formula & symmetry & system & functional & remark & result & measured \\
\hline
cubic CdO(110) surface & F4̄3m & thickness t = 7.1 Å & DFT (PBE) & - & electron affinity (EA) 5.1 eV & - \\
orthorhombic AgCuAl(100) surface & Imm2 & thickness t = 7.6 Å & r2SCAN+rVV10 & - & computed VBM–CBM gap 0.0 eV & - \\
rhombohedral Sn₄GeSeTe₄ & R3m & - & SevenNet-l3i5 (machine-learned potential) & - & cell volume per atom 31 Å³/atom & - \\
Ta2WMo3 & Amm2 & (010) surface, 6.9 Å film & r2SCAN meta-GGA & doubtful: it includes the strain energy of another functional's geometry & surface energy per unit area 3.0 J/m2 & - \\
Ge₂PBr & - & neutral P-on-Br antisite defect (PBr) in a sheet, supercell of 32 atoms at an in-plane biaxial strain of +2% & PW91 & doubtful & electron affinity (EA) 4.8 eV & - \\
tetragonal LaPd₂Ge₂ & I4/mmm & Ga substitutional on Ge (GaGe), 10% Ga-doped & r2SCAN meta-GGA & - & density of states N(E) averaged over approximately E_F ± 0.4 eV 0.562 states/eV per atom & - \\
monoclinic TaMoSe₂S₂ & Cm & 2D sheet, thickness 1 layer & r2SCAN+rVV10 & doubtful & electron work function 5.6 eV & - \\
3R-WS₂ & R3m & 2D sheet, 5 layers thick & DFT (PBE) & doubtful & ionization energy 4.8 eV & WS2 (R3m): ionisation energy 5.74 eV (film, 1 layer) \\
α-quartz SiO₂ & - & - & DFT (PBEsol) & - & computed largest energy gap near the Fermi level 5.740 eV; computed occupied-unoccupied gap 5.740 eV & band gap 9.0 eV (quartz, approximate) \\
Bi₂Sb₂TeSe₅ & - & 2D sheet & HSE06@PBE & - & electron affinity (EA) 4.7 eV & - \\
FeNiB & Fmmm & (110) surface, 7.1 Å film & DFT (PBEsol) & doubtful & largest on-site spin moment 2.594 μ_B & - \\
hexagonal Mg₅In & P6̄2m & neutral In self-interstitial (Inᵢ), 36-atom simulation cell, Mg-rich chemical potentials & DFT (PBEsol) & - & defect formation energy 2.3 eV & - \\